- tetragonal Au2BaBP (I4mm, tetragonal): hybrid DFT (HSE06) DOS within ~0.2 eV of E_F 0.274 states/eV per atom
- Zn4SeTe3 (Pmm2): DFT (r2SCAN) CBM effective mass 0.12 mₑ
- orthorhombic Ca8N2Sb2TeSe (Amm2, orthorhombic): DFT (PBEsol) (remark: doubtful) average high-frequency dielectric constant 8.351, long-wavelength refractive index n_∞ averaged over polarisation directions 2.890
- SO3 (P21/c), +1% biaxial strain in the (010) plane: r²SCAN+D3(BJ) a 6.156 angstrom, lattice parameter b 4.041 angstrom, lattice parameter c 9.044 angstrom, ρ 2.515 g/cc, mean nearest-neighbor separation 1.463 angstrom, minimum distance from O to its nearest neighbors 1.408 angstrom [measured: SO3 (P21/c): a = 6.2, b = 4.06, c = 9.31 Å (X-ray diffraction, on the paper's own axes); unstrained SO3 (asbestos-like form, P21/c): density = 2.42 g/cm³]
- cubic ZnIr2Zr (Fm-3m, cubic), in the unit cell of ZrCu2Zn: rSCAN DOS within ~0.2 eV of E_F 0.091 states/eV per atom
- monoclinic Mg2CdSO2 (Cm, monoclinic): hybrid DFT (HSE06) CBM effective mass 0.26 mₑ
- orthorhombic GaIn2BSbP3 (Pmm2, orthorhombic): r²SCAN-L (remark: doubtful: it includes the strain energy of another functional's geometry) E_f -0.13 eV per atom
- hexagonal Ir3YB2 (P6/mmm, hexagonal): DFT (PBEsol) ρ × λ parallel to the c axis 8.001 10⁻¹⁶ Ω m²